Simulation summary

## B3 In1 P1 Sb3 (Pmm2)
r2SCAN results
density of states within about 0.2 eV of the Fermi level: 0.234 states/eV per atom

## Ag2 Au3 (C2/m), +2.4% biaxial strain in the (001) plane
r2SCAN results
density of states within about 0.2 eV of the Fermi level: 0.252 states/eV per atom
mean in-plane stress, positive in tension: 2.096 GPa

## rock-salt ZrN (Fm-3m), +3% biaxial strain in the (111) plane, other dimensions held
LDA results
density of states within about 0.2 eV of the Fermi level: 0.338 states/eV per atom
mean Fermi velocity: 9.843 10⁵ m/s
Drude plasma energy (mean over directions): 8.535 eV
Drude plasma energy (in the basal plane): 8.509 eV
Drude plasma energy (along c): 8.586 eV
resistivity times mean free path, ρλ (mean over directions): 6.863 10⁻¹⁶ Ω m²
experiment: ZrN (Fm-3m): plasma energy = 7.66 eV (film, 295 K, Drude-Lorentz fit to published optical spectra), plasma energy = 7.35 eV (film, 295 K, Drude-Lorentz fit to published optical spectra), plasma energy = 8.07 eV (film, 295 K, Drude-Lorentz fit to published optical spectra)

## Cu1 Hf1 Si2 (P4/nmm), +2.4% biaxial strain in the (001) plane
HSE06 results
density of states within about 0.2 eV of the Fermi level: 0.331 states/eV per atom
energy relative to the unstrained cell: 13.55 meV/atom
mean in-plane stress, positive in tension: 5.735 GPa

## NbW4Mo (C2/m)
WC results
density of states within about 0.2 eV of the Fermi level: 0.409 states/eV per atom

## rhombohedral praseodymium aluminate
PBEsol results
density of states within about 0.2 eV of the Fermi level: 1.765 states/eV per atom
spin polarisation near the Fermi level: 100 %
largest spin moment on one atom: 1.893 μB

## Ag1 Cu1 In1 Sc1 (F-43m), +2% biaxial strain in the (001) plane, other dimensions held
SG4 results
density of states within about 0.2 eV of the Fermi level: 0.394 states/eV per atom
mean Fermi velocity: 5.873 10⁵ m/s
energy relative to the unstrained cell: 8.594 meV/atom
mean in-plane stress, positive in tension: 3.936 GPa

## Ag1 Au2 Co1 In2 (P-4m2)
PBEsol results
remark: not the ground state
density of states within about 0.2 eV of the Fermi level: 0.687 states/eV per atom
spin polarisation near the Fermi level: -45.64 %
elastic constant C11: 84.08 GPa
elastic constant C12: 103.3 GPa
elastic constant C13: 96.57 GPa
elastic constant C33: 124.9 GPa

## titanium arsenide (P6_3/mmc), at 7.5 GPa
HSE06 results
density of states within about 0.2 eV of the Fermi level: 0.287 states/eV per atom

## WCu5 (R32)
LDA results
remark: doubtful: the cells may be in different spin or electronic states, so their differences needn't come from the stated change
density of states within about 0.2 eV of the Fermi level: 0.925 states/eV per atom

## Al2 Cu1 Ni3 Ti2 (P-4m2)
r2SCAN+rVV10 results
density of states within about 0.2 eV of the Fermi level: 0.675 states/eV per atom

## Hg3 La2 Sr1 (P4/mmm)
HSE06 results
density of states within about 0.2 eV of the Fermi level: 0.772 states/eV per atom
shear modulus (Hill average): 21.23 GPa
Young's modulus (Hill average): 54.65 GPa
elastic constant C11: 65.55 GPa
elastic constant C12: 32.11 GPa
elastic constant C13: 29.95 GPa